{"formula": "LaSF", "sg": "R-3m", "xc": "TASK", "calculated direct gap E_g,dir [eV]": 4.466, "experiment": "LaSF (P4/nmm): band gap 2.8 eV (optical absorption edge)"}
{"formula": "Zr2P2S", "sg": "I4/mmm, no. 139", "xc": "PET-MAD-S 1.6 (machine-learned potential)", "remark": "doubtful: the cell is unstable against strain in DFT", "elastic constant C11 [GPa]": 45.69, "elastic constant C12 [GPa]": 117.7, "elastic constant C13 [GPa]": 55.26, "elastic constant C33 [GPa]": 65.48, "elastic constant C44 [GPa]": 10.48}
{"formula": "Na3Sr3P2Sb", "sg": "P-62m, no. 189", "xc": "HSE06 hybrid DFT", "calculated electronic band gap [eV]": 1.52}
{"formula": "ε-Ti2N", "sg": "P42/mnm", "case": "-0.75% uniaxial strain along [110]", "xc": "r2SCAN meta-GGA", "unit-cell edge length a [angstrom]": 4.920, "cell parameter along the c axis [angstrom]": 3.027, "volumetric mass density [g/cm3]": 4.974, "mean nearest-neighbour distance [angstrom]": 2.064, "shortest center-to-vertex distance in the Ti coordination polyhedron [angstrom]": 2.057, "maximum first-shell Ti–neighbour separation r_max [angstrom]": 2.076, "experiment": "unstrained Ti2N (P42/mnm): density 4.91 g/cm³ (X-ray density); unstrained Ti2N (rutile, P42/mnm): a = 4.945, c = 3.034 Å"}
{"formula": "tetradymite-type Bi2Te2Se", "sg": "R-3m, no. 166", "xc": "r²SCAN+D3(BJ)", "unit-cell edge length a [angstrom]": 4.302, "cell parameter along the c axis [angstrom]": 30.83, "volumetric mass density [g/cm3]": 7.581, "mean nearest-neighbour distance [angstrom]": 3.051, "shortest center-to-vertex distance in the Te coordination polyhedron [angstrom]": 3.040, "maximum first-shell Te–neighbour separation r_max [angstrom]": 3.040, "experiment": "a = 4.28, c = 29.86 Å (tetradymite type, hexagonal axes), density 7.5 g/cm³ (kawazulite)"}
{"formula": "ordered Sr1.5Ca0.5Cu", "sg": "P4/mmm, no. 123", "xc": "HSE06 hybrid DFT", "minimum optical phonon frequency ω_min at the Γ point (imaginary modes negative) [1/cm]": 38.75}
{"formula": "CdSn3TeSSe2", "sg": "Amm2", "xc": "r2SCAN meta-GGA", "density of states N(E) averaged over approximately E_F ± 0.2 eV [states/eV per atom]": 0.081}
{"formula": "Ta2TiSi3C6", "sg": "P3m1, no. 156", "xc": "MACE-MPA-0 (machine-learned potential)", "average volume per atom [A^3/atom]": 12.3}
{"formula": "In5P2As2Sb", "sg": "I-4m2, no. 119", "xc": "DFT (PBEsol)", "ΔE_f [eV atom⁻¹]": -0.15}
{"formula": "Cu3AsS4", "sg": "P-43m, no. 215", "case": "uniaxial strain ∥ [110]: +1%", "xc": "HISS", "average volume per atom [A^3/atom]": 18.3, "experiment": "unstrained Cu3AsS4 (Pmn21): volume 18.46 Å³/atom (diffraction)"}
{"formula": "Cs2Cd2F4BrCl", "sg": "I4mm, no. 107", "xc": "PBEsol+D3(BJ)", "remark": "doubtful: it includes the strain energy of another functional's geometry", "ΔE_f [eV atom⁻¹]": -2.09}
{"formula": "ZrSn2Te6", "sg": "R-3, no. 148", "xc": "r²SCAN+D3(BJ)", "ΔE_f [eV atom⁻¹]": -0.39}
{"formula": "InGa2N2Sb", "sg": "Cm, no. 8", "xc": "AM05", "remark": "doubtful: it includes the strain energy of another functional's geometry", "ΔE_f [eV atom⁻¹]": 0.00}
{"formula": "TiHfCr4", "sg": "F-43m", "xc": "DFT (PBEsol)", "density of states N(E) averaged over approximately E_F ± 0.2 eV [states/eV per atom]": 0.566, "VRH shear modulus G [GPa]": 73.28, "polycrystalline Young's modulus (Hill) [GPa]": 196.9, "elastic constant C11 [GPa]": 300.6, "elastic constant C12 [GPa]": 164.3, "elastic constant C44 [GPa]": 76.93}
{"formula": "ZnNi2Cu3", "sg": "P6/mmm, no. 191", "xc": "HSE06 hybrid DFT", "elastic constant C44 [GPa]": 46.78, "Poisson's ratio (Voigt–Reuss–Hill average)": 0.317, "aggregate compressional wave velocity V_P [km s⁻¹]": 4.962, "polycrystalline shear wave velocity [km s⁻¹]": 2.570, "θ_D from elastic constants [K]": 365.0}
{"formula": "WMo2Al", "sg": "Ama2, no. 40", "xc": "DFT (PBEsol)", "minimum optical phonon frequency ω_min at the Γ point (imaginary modes negative) [1/cm]": 133.5, "λ_e-ph": 0.343, "electron mean free path at room temperature [nm]": 6.618}
{"formula": "CrC", "sg": "Fm-3m", "case": "-0.8% biaxial strain in the (110) plane", "xc": "r2SCAN meta-GGA", "volumetric mass density [g/cm3]": 6.054, "mean nearest-neighbour distance [angstrom]": 2.053, "shortest center-to-vertex distance in the Cr coordination polyhedron [angstrom]": 2.053, "maximum first-shell Cr–neighbour separation r_max [angstrom]": 2.068, "(110) out-of-plane strain [%]": 0.694}
{"formula": "NbCu", "sg": "P4/mmm, no. 123", "xc": "HSE06 hybrid DFT", "remark": "doubtful: it includes the strain energy of another functional's geometry", "ΔE_f [eV atom⁻¹]": 0.16}
{"formula": "Zn2HfSnO6", "sg": "R3, no. 146", "xc": "r2SCAN meta-GGA", "minimum optical phonon frequency ω_min at the Γ point (imaginary modes negative) [1/cm]": 115.7}
{"formula": "L12 Fe3Pt", "sg": "Pm-3m, no. 221", "xc": "MACE-MPA-0 (machine-learned potential)", "ΔE_f [eV atom⁻¹]": -0.07}
{"formula": "TiMo6", "sg": "R-3m, no. 166", "xc": "DFT (PBEsol)", "density of states N(E) averaged over approximately E_F ± 0.2 eV [states/eV per atom]": 0.506, "VRH shear modulus G [GPa]": 111.9, "polycrystalline Young's modulus (Hill) [GPa]": 292.9, "elastic constant C11 [GPa]": 396.5, "elastic constant C12 [GPa]": 177.0, "elastic constant C13 [GPa]": 194.0}
{"formula": "LuSb2O4Cl", "sg": "P4/mmm, no. 123", "xc": "SCAN+rVV10", "electron effective mass [m_e]": 0.27}
{"formula": "CdCl3", "sg": "C2, no. 5", "xc": "DFT (PBEsol)", "minimum optical phonon frequency ω_min at the Γ point (imaginary modes negative) [1/cm]": 26.43, "average high-frequency dielectric constant": 3.012, "long-wavelength refractive index n_∞ averaged over polarisation directions": 1.736}
{"formula": "InGaZnO4", "sg": "R3m", "case": "+1.5% shear strain between [0001] and [11-20]", "xc": "PBEsol on HSE06 bands+SOC", "300 K electron mobility averaged over x, y and z [cm²/Vs]": 326.0, "experiment": "InGaZnO4 (amorphous): electron mobility 20.8 cm²/(V s) (7.7e+19 carriers per cm³, 298 K, Hall mobility, n-type, nominal target composition, film Zn content differs, van der Pauw)"}
{"formula": "Nb3CuN", "sg": "Pm-3m", "xc": "DFT-LDA", "ΔE_f [eV atom⁻¹]": -0.52}
{"formula": "ScInCO", "sg": "P6_3mc, no. 186", "xc": "MACE-MPA-0 (machine-learned potential)", "remark": "without LO-TO splitting", "highest optical phonon frequency at Γ [1/cm]": 474}
{"formula": "Zn8S3SeTe4", "sg": "P3m1", "xc": "r2SCAN meta-GGA", "ΔE_f [eV atom⁻¹]": -0.69}
{"formula": "NbCoSi", "sg": "F-43m, no. 216", "xc": "DFT (PBEsol)", "remark": "doubtful", "average high-frequency dielectric constant": 22.53, "long-wavelength refractive index n_∞ averaged over polarisation directions": 4.747}
{"formula": "NaBaSb", "sg": "F-43m, no. 216", "xc": "PBEsol+D3(BJ)", "ΔE_f [eV atom⁻¹]": -0.76}
{"formula": "ordered Sn0.375Ge0.25Si0.375", "sg": "Cm, no. 8", "xc": "r2SCAN meta-GGA", "volumetric mass density [g/cm3]": 4.671, "mean nearest-neighbour distance [angstrom]": 2.517, "unit-cell edge length a [angstrom]": 13.89, "unit-cell parameter b [angstrom]": 4.193, "cell parameter along the c axis [angstrom]": 7.259, "conventional unit cell angle β [°]": 100.0}
{"formula": "TiAg3", "sg": "P6_3/mmc, no. 194", "case": "(0001) in-plane biaxial strain of -1%", "xc": "optB88-vdW", "density of states N(E) averaged over approximately E_F ± 0.2 eV [states/eV per atom]": 1.041, "spin polarisation near the Fermi level [%]": 26.98, "maximum atom-resolved spin moment [μ_B]": 0.767}
{"formula": "CoPt4", "sg": "I4/mmm, no. 139", "xc": "EAM (force field)", "average volume per atom [A^3/atom]": 14.2}